Q: What does r2SCAN meta-GGA give for InAl4AsSb4 (#44)?
A: The hole mass (harmonic mean over directions) is 0.200 m_e.

Task: estimate the DFT (PBEsol) result for Al2Se3 (Pna21) (at 6 GPa).
Answer: hole mass (harmonic mean over directions) 0.321 m_e

Q: What does r2SCAN meta-GGA give for CaAl2S4 (calcium aluminum sulfide) (#87) (remark: doubtful)?
A: The hole mass (harmonic mean over directions) is 1.332 m_e.

Q: What does PBEsol+D3 give for K2GeBr6 (#87) (remark: doubtful)?
A: The hole mass (harmonic mean over directions) is 1.784 m_e.

Q: What does DFT (PBEsol) give for ScCsSe2 (R-3m)?
A: The hole mass (harmonic mean over directions) is 0.373 m_e, the shear modulus (Hill average) is 25.73 GPa, the Young's modulus (Hill average) is 64.20 GPa, the elastic constant C11 is 73.94 GPa and the elastic constant C12 is 21.64 GPa.

Task: estimate the r2SCAN meta-GGA result for SrTa2O6 (strontium tantalum oxide) (#12) (biaxially strained by +1.5% in the (100) plane).
Answer: hole mass (harmonic mean over directions) 1.304 m_e, energy relative to the unstrained cell 3.762 meV/atom and mean in-plane stress, positive in tension 2.920 GPa

Task: estimate the DFT-LDA result for Rb3AuGe4 (rubidium gold germanide) (#59) (remark: doubtful).
Answer: hole mass (harmonic mean over directions) 0.367 m_e

Task: estimate the HSE06+D3(BJ) result for C10H8Cl2CuI2N2 (P-1) (+1% uniaxial strain along [100]) (remark: doubtful).
Answer: hole mass (harmonic mean over directions) 1.576 m_e

Task: estimate the r2SCAN meta-GGA result for MgHgZn2Te4 (magnesium mercury zinc telluride) (#40).
Answer: hole mass (harmonic mean over directions) 0.237 m_e and energy relative to the I-42m order 2.522 meV/atom

Q: What does PBEsol+D3(BJ) give for AgNCO (#11) (3 GPa)?
A: The hole mass (harmonic mean over directions) is 1.206 m_e.

Q: What does DFT-LDA give for WSe2 (P-6m2) (at 4 GPa)?
A: The hole mass (harmonic mean over directions) is 1.115 m_e.
Experimentally, WSe2 (monolayer, P63/mmc) has a hole mass of 0.45 m_e (monolayer, temperature dependence of Shubnikov-de Haas oscillation amplitude).

Task: estimate the GLLB-SC result for Mg2PbF6 (magnesium lead fluoride) (#162) (remark: doubtful).
Answer: hole mass (harmonic mean over directions) 1.487 m_e

Task: estimate the LMBJ result for Mg2CdSnO4 (magnesium cadmium tin oxide) (#44).
Answer: hole mass (harmonic mean over directions) 0.567 m_e

Task: estimate the sX-LDA result for SrPtP6 (strontium platinum phosphide) (#12) (remark: doubtful).
Answer: hole mass (harmonic mean over directions) 0.367 m_e

Task: estimate the r2SCAN meta-GGA result for Ag3AsS4 (Pmn21) (+2.25% shear strain between [100] and [010]).
Answer: hole mass (harmonic mean over directions) 0.630 m_e, energy relative to the unstrained cell 0.417 meV/atom and shear stress 0.258 GPa

Q: What does r2SCAN meta-GGA give for Au2HgGeTe2S2 (#5)?
A: The hole mass (harmonic mean over directions) is 0.559 m_e.

Task: estimate the DFT (PBEsol) result for In5Al2Sb7 (indium aluminum antimonide) (#119) (keeping the Ga5Al2Sb7 lattice).
Answer: hole mass (harmonic mean over directions) 0.123 m_e

Q: What does SCAN give for C8H6S2 (#14) (+0.75% strain applied along the [001] axis)?
A: The hole mass (harmonic mean over directions) is 4.848 m_e.

Q: What does DFT (PBEsol) give for Mg2HfZrN4 (P2/m) (+1% biaxial strain in the (001) plane)?
A: The hole mass (harmonic mean over directions) is 0.469 m_e, the energy relative to the unstrained cell is 3.095 meV/atom and the mean in-plane stress, positive in tension is 4.345 GPa.

Task: estimate the rev-vdW-DF2 result for WS2 (tungsten sulfide) (#187).
Answer: hole mass (harmonic mean over directions) 0.759 m_e
When WS2 (single layer, P63/mmc) is measured, the hole mass is 0.4 m_e (monolayer, film, 110 K, ARPES).

Task: estimate the WC result for Sc2MoO6 (scandium molybdenum oxide) (#121).
Answer: hole mass (harmonic mean over directions) 1.880 m_e, shear modulus (Hill average) 54.67 GPa, Young's modulus (Hill average) 147.3 GPa, elastic constant C11 200.4 GPa and elastic constant C12 154.6 GPa

Q: What does vdW-DF2 give for α-KrF2 (1.5 GPa) (remark: doubtful)?
A: The hole mass (harmonic mean over directions) is 3.011 m_e.

Task: estimate the DFT (PBEsol) result for ordered RbTe0.75Se0.25 (#6) (biaxially strained by -1.5% in the (001) plane).
Answer: hole mass (harmonic mean over directions) 0.561 m_e, energy relative to the unstrained cell 1.630 meV/atom and mean in-plane stress, positive in tension -0.479 GPa

Q: What does AK13 give for MgCs2SiTeSe3 (Cm)?
A: The hole mass (harmonic mean over directions) is 0.995 m_e and the median energy of the optical transitions is 7.182 eV.